Calculated properties

Compound	Symmetry	Case	measured	Theory	Remark	Result
(11-20) Hg2SeTe surface	P3m1	8.9-Å-thick slab	-	GGA-PBEsol	doubtful: it includes the strain energy of another functional's geometry	specific surface energy 0.1 J/m²
C14 Al2Zr	P6_3/mmc	neutral Al vacancy (site 2 of 2), periodic cell with 36 atoms	-	r²SCAN	-	mean outward relaxation of the nearest neighbours around the defect -0.157 Å; maximum host-atom displacement 0.169 Å
BiSbTe3	R3m	sheet, 2 layers	-	PBE+D3(BJ)	-	cleaving energy 0.5 J/m²
cubic CdCl3Cs	Pm-3m	-	a = 5.2 Å (diffraction); CdCl3Cs (P63/mmc): density 3.96 g/cm³ (single crystal, measured density)	GGA-PBEsol	-	length of lattice vector a 5.209 Å; crystal density 4.133 g/cm^3; avg. NN distance rNN 2.820 Å; mean nearest-neighbour (NN) distance of cadmium for a coordination number of 6 2.604 Å
(010) GeNiPtSi surface	P2_1/m	3.6-Å-thick slab	-	GGA-PBE	-	workfunction 4.5 eV
MoSi6W2	Fmmm	-	-	PET-OMAD-S (machine-learned potential)	-	E_form -0.5 eV/atom
anatase HfO2	I41/amd	neutral Hf vacancy, 30-atom cell	-	r²SCAN	-	mean outward relaxation of the nearest neighbours around the defect 0.190 Å; maximum host-atom displacement 0.272 Å
Ba2SnO4	-	(001) film, about 13 Å thick, with Pb for the outermost Ba	-	GGA-PBE	-	EA 2.7 eV
K5Cl3Br2	C2/m	S substituting for Cl (site 2 of 2), 16.7% S	-	GGA-PBE	-	net spin magnetisation per cell 1 μB
K2NiF4-type CdCl4Rb2	-	-	-	PBE+D3(BJ)	-	calculated minimum direct band gap 3.769 eV
1T'-MoTe2	-	atomically thin sheet, number of layers: 2	-	rev-vdW-DF2	-	near-Fermi-level density of states (DOS, window half-width ≈ 0.2 eV) 0.315 states/eV per atom
GeO4Zr	P4/nbm	-	-	r²SCAN	-	length of lattice vector a 5.135 Å; c 4.697 Å